DFT results

We ran HSE06 on spinel-type Li2MoO4 and found that its V/N is 10.7 A^3/atom. Measurements on Li2MoO4 (R-3) find a volume of 13.49 Å³/atom (150 K, diffraction).

When BaZn2P2 (P-3m1, No. 164) is calculated with vdW-DF-C09, the enthalpy of formation is -0.67 eV/atom.